Compound	Space group	System	Theory	Volume [Å3/atom]	measured
wurtzite BAs	P6<sub>3</sub>mc, hexagonal	+1.2% biaxial strain in the (0001) plane	PBE	14.3	unstrained BAs (F-43m): volume = 13.63 Å³/atom (diffraction)
HfSiC<sub>2</sub>	R3m, rhombohedral	-	PET-MAD-S 1.6 (machine-learned potential)	13.1	-
Sr2TiSnO6	I4/m	-1.5% biaxial strain in the (100) plane	MACE-MPA-0 (machine-learned potential)	12.7	-
MoWN	P2/m, monoclinic	-	r²SCAN	12.0	-